Simulation summary

| formula | symmetry | system | theory | remark | result | expt. |
|---|---|---|---|---|---|---|
| Mg5Zn2O7 | R-3m | - | SevenNet-l3i5 (machine-learned potential) | - | lowest zone-center optical phonon frequency (negative if imaginary) 71.42 cm^-1 | - |
| ZrSi5C6 | P3m1 | - | PBEsol | - | lowest zone-center optical phonon frequency (negative if imaginary) -36.75 cm^-1 | - |
| Sr2OBr2 | Cmmm | - | SevenNet-0+D3(BJ) (machine-learned potential) | - | formation energy -2.49 eV/atom | - |
| InGaNSb | R3m | +1.6% biaxial strain in the (10-10) plane | SevenNet-l3i5 (machine-learned potential) | - | strain energy 2.449 meV per atom; average in-plane normal stress (+ tensile, − compressive) 1.060 GPa | - |
| antifluorite Na2S | Fm-3m | - | PBE | - | lattice parameter a 6.561 Å; calculated density 1.835 g/cm³; mean nearest-neighbour distance 2.841 Å; shortest Na–X distance (X in the first shell) 2.841 Å; longest Na–X distance (X = first-shell neighbor) 2.841 Å | a = 6.526 Å (antifluorite), density 1.86 g/cm³ (298 K) |
| C15 MgZn2 | - | - | rVV10 | - | volume 16.9 Å3/atom | MgZn2 (P63/mmc): volume 16.23 Å³/atom (diffraction) |
| ordered Ru2Ge0.5Sn0.5 | P-6 | - | PBEsol | - | density of states within about 0.4 eV of the Fermi energy 1.303 states/eV per atom | - |
| ferroelectric LiNbO3 | R3c | - | HSE06@PBE | - | theoretical E_gap 5.47 eV | band gap 4.0 eV (approximate) |
| ordered Ba0.5Sr0.5ZrO3 | R3m | - | r²SCAN | - | volume 14.6 Å3/atom | - |
| VN | P6_3/mmc | - | LDA | doubtful | average electron speed at the Fermi level 2.705 10⁵ m/s | - |
| Ga3V3N8 | P-6 | +1.6% uniaxial strain along [11-20], other dimensions held | revPBE | doubtful: it includes the strain energy of another functional's geometry | strain energy -8.888 meV per atom | - |
| LiLaTi2O6 | P4/mmm | - | MACE-MPA-0 (machine-learned potential) | - | incompressibility 190 GPa | - |
| TaSnSe4 | P-3m1 | +3% biaxial strain in the (0001) plane, other dimensions held | optB88-vdW | - | density of states within about 0.2 eV of the Fermi energy 0.465 states/eV per atom; strain energy 19.66 meV per atom; average in-plane normal stress (+ tensile, − compressive) 3.748 GPa | - |
| CdZn2S2Se | P3m1 | - | WC | doubtful: it includes the strain energy of another functional's geometry | formation energy -0.67 eV/atom | - |
| ordered Hf0.5Zr0.5N | P4/mmm | P4/mmm order with 22% unlike pairs | PW91 | - | density of states within about 0.4 eV of the Fermi energy 0.306 states/eV per atom | - |
| Ge2Si | I-4m2 | +2% biaxial strain in the (110) plane | GFN1-xTB (tight binding) | doubtful: the gap is so narrow that the bands may be crossed or inverted | theoretical Eg (direct) 0.374 eV | - |